{"formula": "YCu26", "sg": "Fm-3m", "xc": "r2SCAN", "E_form [eV atom⁻¹]": 0.04}
{"formula": "rock-salt CaS", "xc": "r2SCAN", "E_form [eV atom⁻¹]": -2.46, "experiment": "formation enthalpy -482 kJ/mol (cubic)"}
{"formula": "SrIr2Ge2", "sg": "I4/mmm", "xc": "r²SCAN+rVV10", "E_form [eV atom⁻¹]": -0.72}
{"formula": "Ga15BN16", "sg": "P3m1", "xc": "r²SCANh", "E_form [eV atom⁻¹]": -0.65}
{"formula": "antiperovskite La3InO", "xc": "r²SCAN+rVV10", "E_form [eV atom⁻¹]": -1.63}
{"formula": "Ca2MgIr2", "sg": "Immm", "xc": "r2SCAN", "E_form [eV atom⁻¹]": -0.43}
{"formula": "ThCr2Si2-type SrCo2Si2", "sg": "I4/mmm", "xc": "r²SCAN+rVV10", "E_form [eV atom⁻¹]": -0.46}
{"formula": "Ba2AgO2Cl", "sg": "R-3m", "xc": "r2SCAN", "E_form [eV atom⁻¹]": -2.25}
{"formula": "ZrAu2Zn", "sg": "Fm-3m", "xc": "r²SCAN+rVV10", "E_form [eV atom⁻¹]": -0.51}
{"formula": "W2B", "sg": "I4/mcm", "xc": "r²SCAN+rVV10", "E_form [eV atom⁻¹]": -0.28, "experiment": "formation enthalpy -66.9 kJ/mol (tetragonal, 298 K)"}
{"formula": "LaOs4B4", "sg": "P42/n", "xc": "r²SCAN+rVV10", "E_form [eV atom⁻¹]": -0.42}
{"formula": "LuGaCl", "sg": "P-3m1", "xc": "r²SCAN+rVV10", "E_form [eV atom⁻¹]": -1.49}
{"formula": "ScAu", "sg": "Pm-3m", "xc": "r2SCAN", "E_form [eV atom⁻¹]": -0.86, "experiment": "formation enthalpy -152 kJ/mol"}
{"formula": "hexagonal NbB2", "xc": "r²SCAN+rVV10", "E_form [eV atom⁻¹]": -0.78, "experiment": "formation enthalpy -246.9 kJ/mol, or -0.853 eV/atom (hexagonal)"}